{"formula": "HfO₂, orthorhombic Pbca, antipolar, V_O site fraction 3.12%, uncompensated", "case": "in its most stable orientation for a coherent match to the (001) plane of the polar polymorph under 0% biaxial strain, Hf₃₂O₆₂ supercell", "xc": "r2SCAN+rVV10", "cell volume normalised by the number of cation sites [Å^3]": 32.72, "(σ_xx + σ_yy)/2 with z along the plane normal, tensile positive [GPa]": -0.1}
{"formula": "gallium mononitride (GaN)", "case": "P–F complex (P_N–F_N), lowest formation energy configuration for each q", "xc": "HSE", "remark": "not checked against measurements", "formation energy relative to the unstrained crystal at -1.5% hydrostatic volume strain, defect charge 0 [meV]": 372, "formation energy relative to the unstrained crystal at +1.5% hydrostatic volume strain, defect charge 0 [meV]": -366, "ΔE_form (-2% biaxial strain, (001) plane, q = 0) [meV]": 559, "ΔE_form (+2% biaxial strain, (001) plane, q = 0) [meV]": -622, "formation energy at -1% strain under [100] uniaxial stress relative to the unstrained crystal, charge state 0, energetically most favourable orientation [meV]": -7, "formation energy at +1% strain under [100] uniaxial stress relative to the unstrained crystal, charge state 0, energetically most favourable orientation [meV]": -172}
{"formula": "amorphous Al₂O₃ with 7.2 OH/nm²", "case": "reaction HfCl4 → HfCl3* + Cl*, 1.11 nm² supercell", "xc": "rev-vdW-DF2//r2SCAN+rVV10", "remark": "not checked against measurements; one patch of a glass that a learned potential made; other bonds change too; the product is barely a minimum; the slab has a lower form", "ΔE_r for forming the adsorbed products from the non-interacting reactants [eV]": -2.07}
{"formula": "CH₃N(CH)CH₃(ads) → CH₃N(C)CH₃(ads) + H(ads) on the Cu(111) surface", "xc": "harmonic transition-state theory on rev-vdW-DF2", "remark": "this method missed its lab check on barriers", "log10 of the rate constant of the forward reaction in s⁻¹ at 200 °C": 7.4, "log10 of the rate constant of the forward reaction in s⁻¹ at 300 °C": 8.4, "log10 of the rate constant of the forward reaction in s⁻¹ at 400 °C": 9.1, "base-10 logarithm of the per-site reverse rate constant in s⁻¹ at 300 °C and unit coverages": 7.1}
{"formula": "cubic cadmium monosulfide", "sg": "No. 216", "case": "Ni substitutional on Cd", "xc": "DD-RSH-CAM", "remark": "this method missed its lab check", "stable dopant charge state q (the only one) [e]": 0.00}
{"formula": "In₂PdLa", "sg": "No. 63", "case": "b > c > a", "xc": "r²SCAN", "a [Å]": 4.678, "b-axis lattice constant [Å]": 10.830, "c [Å]": 7.533, "experimental value": "a = 4.638, b = 10.743, c = 7.464 Å (X-ray diffraction, on the paper's own axes)"}
{"formula": "Sn₃Zr₅P", "sg": "No. 193", "case": "r2SCAN-relaxed structure", "xc": "r2SCAN + spin-orbit coupling + Boltzmann transport with a constant mean free path", "remark": "not checked against measurements", "relative resistivity change in a transverse magnetic field (orbital effect, averaged over three axes, B times mean free path of 100 T nm) [%]": 4.3, "relative resistivity change in a transverse magnetic field (orbital effect, averaged over three axes, B times mean free path of 1000 T nm) [%]": 92, "longitudinal orbital MR ratio [ρ(B) − ρ(0)]/ρ(0) at Bℓ = 100 T nm, three-axis mean [%]": 1.8, "longitudinal orbital MR ratio [ρ(B) − ρ(0)]/ρ(0) at Bℓ = 1000 T nm, three-axis mean [%]": 26}
{"formula": "hydrogenated a-SiCN containing 21 atom % H (Si₄₆N₃₂C₂₆H₂₈ supercell)", "case": "reaction Si-N + NH3 → Si-NH2 + H-N of one molecule with one Si-N bond, lowest located in a site search for this bond type", "xc": "PBE0-D3(BJ) on r2SCAN+rVV10 geometries", "remark": "barely checked against measurements; the glass is a bond-switching model; this glass's gap and easiest reactions may be those of defects; probably about 0.2 eV too low, to judge by coupled cluster on molecules; the molecule may have easier ways to react", "transition-state energy relative to the gas-phase molecule and pristine glass [eV]": -0.22}
{"formula": "amorphous Ta₂O₅ with 4.7 OH/nm²", "case": "reaction Hf(OiPr)4 → Hf(OiPr)3* + OiPr* (Hf(OiPr)4 = tetraisopropoxohafnium), 1.27 nm² supercell", "xc": "r2SCAN+rVV10", "remark": "crowded by its periodic images; one patch of a glass that a learned potential made; the saddle may be that of another motion; the slab has a lower form", "d_TS(Hf–O) of the bond formed in the reaction [Å]": 2.09, "d_TS(O–Ta) of the bond formed in the reaction [Å]": 1.89, "Hf–O separation at the saddle point for the bond that breaks [Å]": 3.27, "lower bound on the magnitude of the imaginary vibrational frequency at the transition state [cm-1]": 29}
{"formula": "H-terminated Si₀.₅Ge₀.₅(100)-(2×1) (one H per dimer atom)", "case": "O atom (in O3Ru; bonded to Ru; one of 2 alike) of reacted RuO4 (split into O3Ru (on Ge and Si) and O (on Si)), 0.82 nm⁻² coverage", "xc": "HSE06 ΔSCF on r2SCAN+rVV10 geometries", "remark": "not checked against measurements; one random arrangement of the alloy; other products may be lower; less sure, as electrons probably drifted into a level that the hole pulls down", "O 1s core-electron binding energy shift (ΔCEBE) relative to O bound to Ru in an isolated RuO₄ molecule [eV]": -4.32}
{"formula": "one Sb atom on a free-standing h-BN sheet, one layer thick, with a 21.8° grain boundary built from 5-7 dislocation cores with B-B bonds", "xc": "RPBE on r2SCAN+rVV10 geometries", "remark": "not checked against measurements", "through-sheet diffusion barrier from above, starting at the landing site [eV]": 5.75, "crossing barrier from the lower face to the upper face, with the landed adatom as initial state [eV]": 5.75}
{"formula": "α-cristobalite SiO₂ (101) with silanol number α_OH = 4.9 nm⁻² (single silanols)", "case": "Cl atom (bonded to Hf; accepting an H bond from O; Cl-Hf 2.41 Å; one of 2 alike) of intact adsorbed HfCl4, 0.61 nm⁻² coverage", "xc": "HSE06 ΔSCF on r2SCAN+rVV10 geometries", "remark": "not checked against measurements", "Cl 2p3/2 core-electron binding energy shift (ΔCEBE) relative to Cl bound to Hf in an isolated HfCl₄ molecule [eV]": -1.73}
{"formula": "gas-phase reaction CH4 → CH3 + H", "xc": "CCSD(T)//PBE0-D3(BJ)", "reaction enthalpy at 298 K [kJ mol⁻¹]": 436.2}
{"formula": "reaction Ir(acac)3* + O* → Ir(CH3C(O)CC(CH3)O)(acac)2* + OH* on Ir(111) precovered with 5.0 O per nm²", "case": "1.61 nm² cell, acac: acetylacetonate", "xc": "harmonic transition-state theory on r2SCAN+rVV10//rev-vdW-DF2", "remark": "the same calculation in rev-vdW-DF2 missed its lab check on clean surfaces' barriers; the barrier may be too high, as the path starts above the reactants' lowest state; may be too fast, as any rise to the separated fragments isn't counted", "log10 of the forward rate constant in site⁻¹ s⁻¹ at 200 °C and unit coverages": 1.2, "log10 of the forward rate constant in site⁻¹ s⁻¹ at 300 °C and unit coverages": 3.4, "log10 of the forward rate constant in site⁻¹ s⁻¹ at 400 °C and unit coverages": 5.0}
{"formula": "gas-phase reaction Al(CH3CH(CH2)CH3)2(dmap) → AlH(CH3CH(CH2)CH3)(dmap) + CH3C(CH2)CH3", "case": "dmap: 1-dimethylamino-2-propoxide", "xc": "rev-vdW-DF2//PBE0-D3(BJ)", "remark": "the same calculation in ωB97M-V missed its lab check on main-group barriers", "activation enthalpy at 298 K (one step) [kJ mol⁻¹]": 148.4}
{"formula": "amorphous oxide with a metal composition of In:Ga:Zn = 4:2:3", "case": "In atom (bonded to 5 O; 3.45 Å from the defect) at an O vacancy (charge +2; the missing O was bonded to 2 In and 1 Ga; nearest metals In at 2.3 Å, In at 2.3 Å, Ga at 2.4 Å, Zn at 2.6 Å and Zn at 3.4 Å)", "xc": "LAK on r2SCAN geometries", "remark": "such values missed their lab check, which had only other elements; a learned potential made the glass", "QCC C_Q for In-115 [MHz]": 234}